DFT results

| Crystal | Symmetry | Case | Method | Atomic volume [Å^3/atom] | experimental value |
|---|---|---|---|---|---|
| face-centered cubic iridium | - | ε_biax = -1.5% in the (001) plane | r2SCAN | 14 | unstrained Ir (Fm-3m): volume = 14.15 Å³/atom (diffraction) |
| Ga₄PN₃ | P-43m | - | PET-MAD-S 1.6 (machine-learned potential) | 13 | - |
| shandite-type Ni₃Sn₂S₂ | R-3m | - | PBEsol | 16 | volume = 16.19 Å³/atom (diffraction) |
| Pb₂Si | Fm-3m | - | RPBE | 31 | - |
| sphalerite zinc telluride | - | - | LDA | 27 | volume = 28.08 Å³/atom (diffraction) |
| c-boron monoarsenide | - | uniaxially strained by +4.5% along [111] | PBEsol | 14 | unstrained BAs (F-43m): volume = 13.63 Å³/atom (diffraction) |
| ZrW2 | Fd-3m | - | EAM (force field) | 19 | volume = 18.36 Å³/atom (diffraction) |
| HfNbC₂ | P4/mmm | - | PBE | 12 | - |
| AlB2-type lutetium diboride | - | - | r2SCAN | 11 | volume = 11.26 Å³/atom (diffraction) |
| D022 VAl3 | I4/mmm | +1% biaxial strain in the (001) plane | PBEsol | 15 | - |
| tetragonal caesium superoxide | I4/mmm | ε_biax = +2% in the (110) plane | CHGNet 0.3.0 (machine-learned potential) | 26 | unstrained CsO2 (I4/mmm): volume = 24.55 Å³/atom (diffraction) |
| GaAlN₂ | P3m1 | - | optB88-vdW | 11 | - |
| fcc platinum | - | at a pressure of 20 GPa | LDA | 14 | Pt (Fm-3m) at ambient pressure: volume = 15.08 Å³/atom (diffraction) |
| cubic gallium monoarsenide | - | - | GFN1-xTB (tight binding) | 24 | volume = 22.59 Å³/atom (diffraction) |
| cristobalite-type boron orthophosphate | - | - | r²SCAN+rVV10 | 10 | volume = 10.38 Å³/atom (diffraction) |
| NiAgIr₂ | P4/mmm | - | LDA | 14 | - |
| α-elemental tin | Fd-3m | - | PET-MAD-S 1.6 (machine-learned potential) | 36 | volume = 34.19 Å³/atom (diffraction) |
| rock-salt titanium(IV) carbide | Fm-3m | ε_biax = +1.6% in the (110) plane | GFN1-xTB (tight binding) | 10 | unstrained TiC (Fm-3m): volume = 10.13 Å³/atom (diffraction) |
| GaAlP₂ | P3m1 | at a pressure of 2 GPa | SCAN | 20 | - |
| B₂AlN₃ | Imm2 | - | PBEsol | 7 | - |
| hawleyite (cadmium(II) sulfide) | - | ε_biax = -1.2% in the (001) plane | Stillinger-Weber (force field) | 24 | unstrained CdS (F-43m): volume = 24.81 Å³/atom (diffraction) |
| tungsten monophosphide | I4₁md | - | PBE | 15 | WP (Pnma): volume = 14.39 Å³/atom (diffraction) |
| CuAu-ordered GaAlAs₂ | P-4m2 | - | PBE | 24 | - |
| A15 V₃Ir | - | - | SevenNet-0 (machine-learned potential) | 14 | volume = 13.70 Å³/atom (diffraction) |